mBEEF predicts that Cr substituting for Zn in stannite-type copper zinc tin sulfide (sublattice concentration 1/5) has a total spin magnetic moment of the cell of 4 Bohr magnetons and a max. atomic spin moment m_s of 3.667 Bohr magnetons.

r2SCAN+D3(BJ) predicts that Te4O4SeS3 (Cm) has a hole effective mass (harmonic mean over directions) of 0.674 mₑ and an enthalpy of mixing ΔH_mix from the P21/m end members TeOSe and TeOS of 1.059 meV/atom.

CHGNet 0.3.0 (machine-learned potential) predicts that ScAuSn (P6_3mc) has a volume per atom of 22 Å³/atom. In the lab, ScAuSn (F-43m) shows a volume of 22.04 Å³/atom (diffraction).

PET-OMat-S (machine-learned potential) predicts that MgInAsSe (R3m) has a volume per atom of 29 Å³/atom.